Calculations on ordered In0.5Ga0.5AlO3 (R3, #146) (+2% biaxial strain in the (0001) plane) with DFT-PBE yield a calculated band-gap energy of 2.60 eV. Calculations on NbZrN2 (P-6m2, #187) with SevenNet-l3i5 (machine-learned potential) yield a volume of 11.5 Å³ per atom. Calculations on ordered PbHf0.5Zr0.5O3 (P4/mmm, #123) with r2SCAN+rVV10 yield a volume of 14.1 Å³ per atom. With SevenNet-0 (machine-learned potential), we obtain for ordered GaP0.8As0.2 (I-4m2, #119) a volume of 21.3 Å³ per atom. With DFT-r2SCAN, we obtain for SnAg (R-3m, #166) a density of states within about 0.2 eV of the Fermi energy of 0.321 states/eV per atom and a total-energy difference E − E_P3m1 of -56.35 meV/atom. Calculations on RuCuAl (F-43m) (+3% biaxial strain in the (111) plane) with PET-MAD-S 1.6 (machine-learned potential) yield an E_strain of 7.751 meV/atom and an average in-plane stress (σxx + σyy)/2 (tensile > 0) of 3.847 GPa. With GFN1-xTB (tight binding), we obtain for PbSi7C8 (P3m1) a volume of 11.9 Å³ per atom. In experiments on Ge0.25Si0.75 (diamond-type random alloy, Fd-3m), the highest zone-centre phonon is 502 cm⁻¹ (film, 300 K, Raman scattering). Calculations on ordered Ge0.25Si0.75 (R3m, #160) with DFT-PBE (remark: without LO-TO splitting) yield a highest phonon wavenumber at q = 0 (without LO–TO splitting) of 482 cm^-1.